r²SCAN+rVV10 run on RbCl3 (space group Pa-3) finished: volume = 31.3 Å³/atom
r²SCAN+rVV10 run on YbAgSb2 (space group P4/nmm) finished: volume = 23.9 Å³/atom
DFT-PBEsol run on LiSn6Te2 (space group P-3m1) finished: volume = 27.6 Å³/atom
DFT (r2SCAN) run on Li6Sb (space group R-3m) finished: volume = 18.4 Å³/atom
r²SCAN+rVV10 run on Ag2ZnTeI2 (space group P3m1) finished: volume = 32.0 Å³/atom
DFT (r2SCAN) run on Na7Ca5O4 (space group R-3m) finished: volume = 23.9 Å³/atom
DFT (r2SCAN) run on K2NiF4-type Ba2ZrS4 finished: volume = 28.1 Å³/atom
DFT (r2SCAN) run on thenardite (Na2SO4) (space group Fddd) finished: volume = 12.5 Å³/atom; vs expt.: volume 12.67 Å³/atom (diffraction)
r²SCAN+D4 run on Ho(IO3)3 (space group R-3) finished: volume = 15.7 Å³/atom
DFT (r2SCAN) run on KYO2 (space group R-3m) finished: volume = 16.0 Å³/atom
DFT (r2SCAN) run on Hg2PbSn (space group P4/mmm) finished: volume = 26.5 Å³/atom
DFT (r2SCAN) run on Ru2Al2Si (space group I4/mmm) finished: volume = 13.1 Å³/atom
DFT (r2SCAN) run on CsCo2TaSe6 (space group Cm), treated as non-magnetic finished: volume = 27.8 Å³/atom
r²SCAN+rVV10 run on barium tetraborate (space group R-3) finished: volume = 11.6 Å³/atom
DFT (r2SCAN) run on BaSiN2 (space group C2/c) finished: volume = 16.3 Å³/atom; vs expt.: BaSiN2 (Cmce): volume 15.09 Å³/atom (150 K, diffraction)
DFT (r2SCAN) run on CaGa2 (space group Imma) finished: volume = 20.9 Å³/atom
DFT (r2SCAN) run on Sr2CoO3 (space group C2/m) finished: volume = 14.4 Å³/atom
DFT (r2SCAN) run on K2Ca(SO4)2·H2O (space group P21/m) finished: volume = 13.1 Å³/atom; vs expt.: volume 13.08 Å³/atom (diffraction)
DFT (LDA) run on MgPtSn (space group F-43m) finished: volume = 20.1 Å³/atom
r²SCAN+D4 run on aluminium oxyiodide (space group Pmmn) finished: volume = 19.3 Å³/atom
DFT (r2SCAN) run on Na7HgCd (space group F222) finished: volume = 32.5 Å³/atom
r²SCAN+rVV10 run on BaCd2Pb2 (space group I4/mmm) finished: volume = 30.8 Å³/atom
DFT (r2SCAN) run on KAgNb2O6 (space group R3) finished: volume = 12.7 Å³/atom
r²SCAN+rVV10 run on Na2LiSbSe3 (space group P213) finished: volume = 24.6 Å³/atom